Pb4SSeTe2 (Pm) | rVV10 | density: 7.455 g/cm³ | mean distance to the nearest neighbour: 3.008 Å | lattice constant a: 4.577 Å | lattice constant b: 4.496 Å | lattice constant c: 12.94 Å | β of the conventional cell: 90.44 °
hexagonal Ga2AsBr (P-6m2) | rev-vdW-DF2 | density: 3.891 g/cm³ | mean distance to the nearest neighbour: 2.607 Å | lattice constant a: 4.003 Å | lattice constant c: 18.10 Å | mean distance from the As site to its 3 nearest neighbours: 2.400 Å
trigonal NbS2 (P-3m1) | PBE+D3(BJ) | density: 4.779 g/cm³ | mean distance to the nearest neighbour: 2.467 Å | lattice constant a: 3.317 Å | lattice constant c: 5.724 Å | mean distance from the Nb site to its 6 nearest neighbours: 2.467 Å [measured: NbS2 (P-3m1): a = 3.42, c = 5.938 Å (film, 293 K, synchrotron powder XRD); NbS2 (rhombohedral, R3m): density 4.4 g/cm³ (298 K)]
hexagonal MnS (P63/mmc) | GGA-PBEsol | density: 5.347 g/cm³ | mean distance to the nearest neighbour: 2.383 Å | lattice constant a: 3.310 Å | lattice constant c: 5.693 Å | mean distance from the S site to its 6 nearest neighbours: 2.383 Å [measured: MnS (cubic, Fm-3m): density 3.99 g/cm³ (theoretical density)]